Simulation summary

PBEsol+D3 predicts that InS (Pnnm) (+0.5% biaxial strain in the (001) plane) (remark: doubtful: it relaxed to a cell whose proportions differ from the given one's by over 8%) has a cell volume per atom of 22 A^3/atom. As measured, unstrained InS (Pnnm) has a volume of 23.29 Å³/atom (diffraction).